DFT results

With r²SCAN, we obtain for tetragonal NaAgCaSnS4 (space group #82) a density of 3.208 g/cm³, a mean distance to the nearest neighbour of 2.507 Å, a lattice constant a of 6.106 Å, a lattice constant c of 11.61 Å and a mean distance from the Ca site to its 4 nearest neighbours of 2.747 Å.
Calculations on orthorhombic KBeN (space group #64) with r²SCAN yield a density of 2.535 g/cm³, a mean distance to the nearest neighbour of 2.052 Å, a lattice constant a of 9.798 Å, a lattice constant b of 5.761 Å, a lattice constant c of 5.766 Å and a mean distance from the K site to its 11 nearest neighbours of 2.928 Å.
With r²SCAN, we obtain for monoclinic SnPbCd2SeTe3 (space group #6) a density of 6.103 g/cm³, a mean distance to the nearest neighbour of 2.831 Å, a lattice constant a of 7.689 Å, a lattice constant b of 4.437 Å, a lattice constant c of 8.458 Å and a β of the conventional cell of 107.3 °.
With r²SCAN, we obtain for tetragonal ordered Hf0.5Zr0.5Hg (space group #99) a density of 13.00 g/cm³, a mean distance to the nearest neighbour of 3.006 Å, a lattice constant a of 3.663 Å, a lattice constant c of 6.387 Å and a mean distance from the Hg site to its 14 nearest neighbours of 3.234 Å.
With r²SCAN, we obtain for orthorhombic TaNb2Mo3 (space group #65) a density of 10.87 g/cm³, a mean distance to the nearest neighbour of 2.783 Å, a lattice constant a of 4.553 Å, a lattice constant b of 13.66 Å, a lattice constant c of 3.216 Å and a mean distance from the Ta site to its 8 nearest neighbours of 2.789 Å.
Calculations on cubic copper selenophosphate (Cu3PSe4) (space group #215) with r²SCAN yield a density of 5.436 g/cm³, a mean distance to the nearest neighbour of 2.349 Å, a lattice constant a of 5.476 Å and a mean distance from the P site to its 4 nearest neighbours of 2.326 Å.
Calculations on trigonal Mg4SnZnO6 (space group #164) with r²SCAN yield a density of 5.060 g/cm³, a mean distance to the nearest neighbour of 2.143 Å, a lattice constant a of 3.038 Å, a lattice constant c of 15.49 Å and a mean distance from the Sn site to its 6 nearest neighbours of 2.498 Å.
With r²SCAN, we obtain for tetragonal SrAg2P4 (space group #139) a density of 4.626 g/cm³, a mean distance to the nearest neighbour of 2.460 Å, a lattice constant a of 7.265 Å, a lattice constant c of 5.811 Å and a mean distance from the Ag site to its 4 nearest neighbours of 2.525 Å.
Calculations on rhombohedral molybdenum (Mo) (space group #166) with r²SCAN yield a density of 9.996 g/cm³, a mean distance to the nearest neighbour of 2.747 Å, a lattice constant a of 2.747 Å, a lattice constant c of 21.96 Å and a mean distance from the Mo site to its 12 nearest neighbours of 2.828 Å. Experiment gives Mo (bc cubic, Im-3m) a density of 10.2 g/cm³ (293 K).
With r²SCAN, we obtain for monoclinic AgCa2Br5 (space group #15) a density of 4.369 g/cm³, a mean distance to the nearest neighbour of 2.866 Å, a lattice constant a of 16.48 Å, a lattice constant b of 7.082 Å, a lattice constant c of 7.674 Å and a β of the conventional cell of 93.99 °.
Calculations on monoclinic NaCu3O2 (space group #3) with r²SCAN yield a density of 4.768 g/cm³, a mean distance to the nearest neighbour of 1.880 Å, a lattice constant a of 4.250 Å, a lattice constant b of 4.424 Å, a lattice constant c of 9.181 Å and a β of the conventional cell of 97.54 °.
With r²SCAN, we obtain for tetragonal W5Cu (space group #123) a density of 17.86 g/cm³, a mean distance to the nearest neighbour of 2.690 Å, a lattice constant a of 3.205 Å, a lattice constant c of 8.895 Å and a mean distance from the W site to its 14 nearest neighbours of 2.897 Å.
With GGA-PBEsol, we obtain for L21 TiFe2Ga a density of 8.008 g/cm³, a mean distance to the nearest neighbour of 2.490 Å, a lattice constant a of 5.751 Å and a mean distance from the Ti site to its 8 nearest neighbours of 2.490 Å. Experiment gives TiFe2Ga (Fm-3m) a = 5.854 Å (diffraction).
With r²SCAN, we obtain for Cu2In (space group P4/nmm) a density of 8.641 g/cm³, a mean distance to the nearest neighbour of 2.573 Å, a lattice constant a of 3.802 Å, a lattice constant c of 6.433 Å and a mean distance from the In site to its 9 nearest neighbours of 2.768 Å.
With GGA-PBEsol, we obtain for orthorhombic LaBi2 (space group #62) a density of 9.993 g/cm³, a mean distance to the nearest neighbour of 3.294 Å, a lattice constant a of 6.939 Å, a lattice constant b of 4.812 Å, a lattice constant c of 11.09 Å and a mean distance from the Bi site to its first shell of neighbours of 3.302 Å.
Calculations on tetragonal ordered MnAlSi0.25Ge0.75 (space group #107) with r²SCAN yield a density of 5.436 g/cm³, a mean distance to the nearest neighbour of 2.488 Å, a lattice constant a of 5.428 Å, a lattice constant c of 11.89 Å, a mean distance from Ge to its 9 nearest neighbours of 2.618 Å and a mean distance from Si to its 9 nearest neighbours of 2.591 Å.
Calculations on hexagonal niobium diboride with r²SCAN yield a density of 6.867 g/cm³, a mean distance to the nearest neighbour of 2.009 Å, a lattice constant a of 3.103 Å, a lattice constant c of 3.322 Å and a mean distance from Nb to its 12 nearest neighbours of 2.443 Å. Measurements on it find a density of 6.97 g/cm³ (hexagonal) and a = 3.089, c = 3.303 Å (ε, hexagonal).
Calculations on orthorhombic Ti2Ni5Pd (space group #21) with r²SCAN yield a density of 8.518 g/cm³, a mean distance to the nearest neighbour of 2.509 Å, a lattice constant a of 5.125 Å, a lattice constant b of 7.346 Å, a lattice constant c of 5.133 Å and a mean distance from Pd to its 12 nearest neighbours of 2.593 Å.
With HSE, we obtain for hexagonal RbAgTe (space group #194) a density of 5.052 g/cm³, a mean distance to the nearest neighbour of 3.131 Å, a lattice constant a of 4.827 Å, a lattice constant c of 10.46 Å and a mean distance from the Rb site to its 12 nearest neighbours of 3.821 Å.
With r2SCAN+rVV10, we obtain for HfTiSe4 (space group C2/m) a density of 6.333 g/cm³, a mean distance to the nearest neighbour of 2.587 Å, a lattice constant a of 13.80 Å, a lattice constant b of 3.658 Å, a lattice constant c of 6.332 Å and a β of the conventional cell of 117.2 °.
Calculations on LaSe2Cl2 (space group C2/m) with r2SCAN+D3(BJ) yield a density of 4.089 g/cm³, a mean distance to the nearest neighbour of 2.558 Å, a lattice constant a of 6.910 Å, a lattice constant b of 14.55 Å, a lattice constant c of 6.862 Å and a β of the conventional cell of 120.0 °.
With r²SCAN, we obtain for tetragonal In2Al2PBi3 (space group #115) a density of 6.125 g/cm³, a mean distance to the nearest neighbour of 2.700 Å, a lattice constant a of 4.481 Å, a lattice constant c of 12.71 Å and a mean distance from the Bi site to its 4 nearest neighbours of 2.789 Å.
Calculations on monoclinic HfTaPt10 (space group #12) with r²SCAN yield a density of 20.35 g/cm³, a mean distance to the nearest neighbour of 2.750 Å, a lattice constant a of 7.896 Å, a lattice constant b of 8.041 Å, a lattice constant c of 6.258 Å and a β of the conventional cell of 108.4 °.
Calculations on orthorhombic ordered In2Si0.5Ge0.5STe2 (space group #38) with GGA-PBEsol yield a density of 6.171 g/cm³, a mean distance to the nearest neighbour of 2.758 Å, a lattice constant a of 5.901 Å, a lattice constant b of 5.904 Å, a lattice constant c of 17.52 Å and a mean distance from Ge to its nearest neighbour of 2.595 Å.